DFT results

## hexagonal ZrRuC [P$\bar{6}$2m], biaxial ε$_∥$ = -1.2%, (11$\bar{2}$0) plane
r²SCAN results
N(E) within ~0.2 eV of E$_F$: 0.486 states/eV per atom

## cubic MnFePd$_6$ [Fm$\bar{3}$m], biaxial ε$_∥$ = +1.5%, (001) plane
GGA-PBE results
N(E) within ~0.2 eV of E$_F$: 0.762 states/eV per atom
highest spin magnetic moment among all atomic sites: 3.768 μ_B

## δ′-NbN, biaxial ε$_∥$ = +1.6%, (0001) plane
GGA-PBEsol results
N(E) within ~0.2 eV of E$_F$: 0.223 states/eV per atom
Fermi-surface average of v$_F$: 4.865 10⁵ m/s
strain energy: 12.20 meV atom⁻¹
mean in-plane stress σ$_∥$ (positive = tensile): 11.24 GPa

## NaSr2CBr [P4mm], -0.75% uniaxial strain along [100]
LDA results
N(E) within ~0.2 eV of E$_F$: 0.354 states/eV per atom

## monoclinic Pt$_2$PdNiSi$_4$ [Pm], biaxial ε$_∥$ = -1%, (010) plane
AM05 results
N(E) within ~0.2 eV of E$_F$: 0.252 states/eV per atom

## trigonal TiMoSeS [P3m1], +1.5% uniaxial strain parallel to [11$\bar{2}$0]
r²SCAN results
N(E) within ~0.2 eV of E$_F$: 0.675 states/eV per atom
Fermi-surface average of v$_F$: 3.910 10⁵ m/s

## Mn2PtNi5 [Pmmm]
GGA-PBEsol results
N(E) within ~0.2 eV of E$_F$: 1.050 states/eV per atom
spin polarization near the Fermi level: 12.58 %
highest spin magnetic moment among all atomic sites: 3.111 μ_B

## trigonal TiOTe [P3m1]
r2SCAN+rVV10 results
N(E) within ~0.2 eV of E$_F$: 0.466 states/eV per atom
Fermi-surface average of v$_F$: 1.845 10⁵ m/s

## orthorhombic FeCo$_3$ [Cmmm], +1.5% uniaxial strain parallel to [001]
GGA-PBEsol results
N(E) within ~0.2 eV of E$_F$: 1.065 states/eV per atom
Fermi-surface average of v$_F$: 2.929 10⁵ m/s
spin polarization near the Fermi level: -59.28 %
highest spin magnetic moment among all atomic sites: 2.456 μ_B
strain energy: 1.762 meV atom⁻¹
uniaxial stress (tension positive): 3.693 GPa

## SiC [P63/mmc], -1% uniaxial strain along [11-20]
GGA-PBE results
N(E) within ~0.2 eV of E$_F$: 0.117 states/eV per atom
strain energy: 1.492 meV atom⁻¹
uniaxial stress (tension positive): -5.518 GPa

## D03 Cu$_3$Al
WC results
N(E) within ~0.2 eV of E$_F$: 0.272 states/eV per atom
Fermi-surface average of v$_F$: 11.75 10⁵ m/s

## L10 CoPt
vdW-DF-C09 results
N(E) within ~0.2 eV of E$_F$: 1.134 states/eV per atom
Fermi-surface average of v$_F$: 3.889 10⁵ m/s
spin polarization near the Fermi level: -62.38 %
highest spin magnetic moment among all atomic sites: 1.792 μ_B
lab value: ordered moment = 1.7 μB (for Co, on a powder)

## MoSi2-type Hf$_2$Cu, biaxial ε$_∥$ = -1.6%, (001) plane
LDA+SOC results
N(E) within ~0.2 eV of E$_F$: 0.513 states/eV per atom
Fermi-surface average of v$_F$: 4.036 10⁵ m/s

## cubic Li$_2$PtGa [F$\bar{4}$3m], biaxial ε$_∥$ = +1.5%, (110) plane
r²SCAN results
N(E) within ~0.2 eV of E$_F$: 0.327 states/eV per atom
Fermi-surface average of v$_F$: 8.936 10⁵ m/s

## tetragonal Na$_2$TiCrO$_6$ [P4/mmm]
WC results
N(E) within ~0.2 eV of E$_F$: 0.244 states/eV per atom

## VGaC2 [P3m1], +1.5% uniaxial strain along [0001]
RPBE results
N(E) within ~0.2 eV of E$_F$: 0.279 states/eV per atom

## Mo2GaC MAX phase [P63/mmc]
LDA (VWN) results
N(E) within ~0.2 eV of E$_F$: 0.578 states/eV per atom

## trigonal Sn$_2$Se$_3$Te [P3m1]
optB88-vdW results
N(E) within ~0.2 eV of E$_F$: 0.512 states/eV per atom

## Nb$_2$CS$_2$, 2D form, +3% uniaxial strain along the shortest lattice vector
GGA-PBE results
N(E) within ~0.2 eV of E$_F$: 0.293 states/eV per atom

## monoclinic NbW$_2$CN$_2$ [Cm], biaxial ε$_∥$ = -0.75%, (001) plane
r²SCAN results
N(E) within ~0.2 eV of E$_F$: 0.287 states/eV per atom

## monoclinic Ti$_3$Hf$_2$C$_2$N$_3$ [Cm], biaxial ε$_∥$ = -1.5%, (010) plane
GGA-PBEsol results
N(E) within ~0.2 eV of E$_F$: 0.302 states/eV per atom
strain energy: 8.980 meV atom⁻¹
mean in-plane stress σ$_∥$ (positive = tensile): -9.177 GPa

## MnS [P63/mmc], at 7.5 GPa
GGA-PBEsol results
N(E) within ~0.2 eV of E$_F$: 0.453 states/eV per atom
Fermi-surface average of v$_F$: 2.711 10⁵ m/s
highest spin magnetic moment among all atomic sites: 2.255 μ_B
lab value: MnS (α, Fm-3m) at ambient pressure: ordered moment = 5 μB (for Mn, 4.2 K)

## trigonal GeSi$_3$C$_3$Sn [P3m1], +0.8% uniaxial strain parallel to [11$\bar{2}$0]
GFN1-xTB (tight binding) results
N(E) within ~0.2 eV of E$_F$: 0.053 states/eV per atom
strain energy: 0.537 meV atom⁻¹
uniaxial stress (tension positive): 1.615 GPa

## tetragonal TiCrN$_2$ [P4/mmm], +2.4% biaxial (110) strain at constant perpendicular cell length
optB86b-vdW results
N(E) within ~0.2 eV of E$_F$: 0.374 states/eV per atom
Fermi-surface average of v$_F$: 5.141 10⁵ m/s
spin polarization near the Fermi level: -9.18 %
highest spin magnetic moment among all atomic sites: 2.394 μ_B

## trigonal Cr$_2$Si [P$\bar{3}$m1], biaxial ε$_∥$ = -1.6%, (11$\bar{2}$0) plane
GGA-PBE results
remark: doubtful
N(E) within ~0.2 eV of E$_F$: 0.816 states/eV per atom
spin polarization near the Fermi level: -24.97 %
highest spin magnetic moment among all atomic sites: 1.406 μ_B
strain energy: 6.594 meV atom⁻¹
mean in-plane stress σ$_∥$ (positive = tensile): -5.388 GPa

## B2 AgZn
MS2 results
N(E) within ~0.2 eV of E$_F$: 0.235 states/eV per atom
Fermi-surface average of v$_F$: 15.09 10⁵ m/s

## γ′-Ni$_3$Al
WC results
N(E) within ~0.2 eV of E$_F$: 0.883 states/eV per atom
Fermi-surface average of v$_F$: 2.407 10⁵ m/s
spin polarization near the Fermi level: -39.30 %
highest spin magnetic moment among all atomic sites: 0.262 μ_B
lab value: ordered moment = 0.075 μB (cubic Cu3Au type (L1_2), for Ni, magnetisation)

## rutile PdF2 [P42/mnm]
GGA-PBE results
N(E) within ~0.2 eV of E$_F$: 0.818 states/eV per atom

## beta-FeB [Pnma], -0.75% biaxial strain in the (001) plane
GGA-PBEsol results
N(E) within ~0.2 eV of E$_F$: 0.799 states/eV per atom
spin polarization near the Fermi level: -72.74 %
highest spin magnetic moment among all atomic sites: 1.234 μ_B
lab value: unstrained FeB (Pnma): ordered moment = 1.1 μB (for Fe, 4 K, magnetisation)

## tetragonal PdAu$_3$ [I4/mmm], -1.5% uniaxial strain parallel to [001]
GGA-PBEsol results
N(E) within ~0.2 eV of E$_F$: 0.322 states/eV per atom
Fermi-surface average of v$_F$: 9.282 10⁵ m/s
strain energy: 0.535 meV atom⁻¹
uniaxial stress (tension positive): -0.603 GPa

## tetragonal CaBi$_2$Pb [P4/mmm]
r²SCAN results
N(E) within ~0.2 eV of E$_F$: 0.522 states/eV per atom
Fermi-surface average of v$_F$: 7.362 10⁵ m/s

## monoclinic HfZr$_2$MoC$_2$N$_2$ [Cm], biaxial ε$_∥$ = +1.5%, (001) plane
revTPSS results
N(E) within ~0.2 eV of E$_F$: 0.493 states/eV per atom